CsRb3Pd2H8 in P-4, at 4 GPa | DFT-r2SCAN | volume: 18.1 Å^3/atom
ordered Ba0.5Sr0.5RhO3 in No. 156, (0001) biaxial strain, ε = +3.6% | DFT-r2SCAN | volume: 15.0 Å^3/atom
BaAg2Ge2 in No. 139, uniaxial [100] strain of +2.4% | DFT-PBEsol | volume: 22.4 Å^3/atom [experiment: unstrained BaAg2Ge2 (I4/mmm): volume 22.42 Å³/atom (diffraction)]
Zn5HgSe3Te3 in No. 156, under 0.5 GPa pressure | DFT-r2SCAN | volume: 26.5 Å^3/atom